Simulation summary

compound & space group & functional & result & observed \\
\hline
Ir1 O2 & Pa-3 & Meep, on r2SCAN & wire-grid polarisation extinction ratio for 365 nm light 10.3 dB; WGP transmission T (λ = 365 nm) 79 % & - \\
S2 Sb2 Te1 & R3m & HSE06+D3 & E$_{form}$ -0.20 eV atom⁻¹ & - \\
N4 Y3 Zr2 & P-3m1 & r2SCAN meta-GGA & B$_{0}$ 150 GPa & - \\
Au2SnF8 & P-1 & r2SCAN+rVV10 & B$_{0}$ 35 GPa & - \\
ilmenite-type MnGeO$_{3}$ & - & r2SCAN+U & mass density 5.57 g/cc; E$_{compound}$ − E$_{competing}$ phases -11 meV atom⁻¹ & MnGeO3 (orthopyroxene, Pbca): density 4.777 g/cm³ (calculated from lattice constants, X-ray diffraction) \\
γ-Sb$_{2}$O$_{3}$ & - & an independent-particle absorption spectrum (r2SCAN, shifted to HSE06's gap) & calculated absorption onset offset E$_{onset}$ − E$_{g}$ 0.45 eV; refractive-index anisotropy at 589 nm 0.049; index of refraction at 589 nm 2.38 & Sb2O3 (valentinite): refractive index 2.35 (at 589 nm, orthorhombic); Sb2O3 (valentinite, Pccn): size of the birefringence 0.17 (single crystal) \\
Ag1 Cd2 In1 S4 & I-42m & G0W0 with spin-orbit coupling & calculated E$_{g}$ 1.84 eV & - \\
La3CS2 & Fddd & r2SCAN meta-GGA & mass density 5.62 g/cc; E$_{compound}$ − E$_{competing}$ phases 8 meV atom⁻¹; E$_{coh}$ per atom 5.95 eV atom⁻¹; D(E$_{F}$) 0.29 per eV per atom & - \\
CaCu5-type YNi$_{5}$(20-21) & - & r2SCAN meta-GGA & E$_{vac}$ − E$_{F}$ 3.95 eV & - \\
HgZn3Te4 & Pmn21 & r2SCAN meta-GGA & rigidity modulus 21 GPa; Young's modulus of elasticity 56 GPa & - \\
scheelite-type ZrGeO$_{4}$ & - & Boltzmann equation in the hybrid HSE06 & coherence (tunnelling) conductivity normalised to total κ$_{L}$ at 300 K (HSE06 + BTE) 3.03 %; lattice thermal conductivity anisotropy ratio κ$_{max}$/κ$_{min}$ at 300 K (BTE, HSE06) 1.62; lowest directional lattice thermal conductivity at 300 K from the Boltzmann transport equation with HSE06 9.23 W m-1 K-1; mean relative phonon linewidth at 300 K (HSE06) 1.1 %; HSE06 lattice thermal conductivity κ$_{lat}$ at 300 K, averaged over x, y and z 13.07 W m-1 K-1 & - \\
smithite AgAsS$_{2}$ & - & TASK & calculated E$_{g}$^dir − E$_{g}$ (TASK) 0.09 eV & - \\
ZrFe3Si2 & C2/m & r2SCAN meta-GGA & mean atomic volume 13.7 Å3/atom & - \\
Ag2 Ga1 In1 Se4 & I-4 & HSE06+D3 & calculated E$_{g}$^dir 1.26 eV; calculated electronic band gap E$_{g}$ with SOC included 1.20 eV; mass density 5.85 g/cc; E$_{compound}$ − E$_{competing}$ phases 1 meV atom⁻¹ & AgGa0.5In0.5Se2 (alloy, I-42d): band gap 1.4 eV (optical transmission edge) \\
Be1 Cd3 Te4 & I-42m & HSE06 hybrid DFT & calculated E$_{g}$^dir 2.00 eV & - \\
SiTe & Pnma & HSE06, on the structure from r2SCAN+D4 & ε$_{∞}$ (HSE06) 17.37 & - \\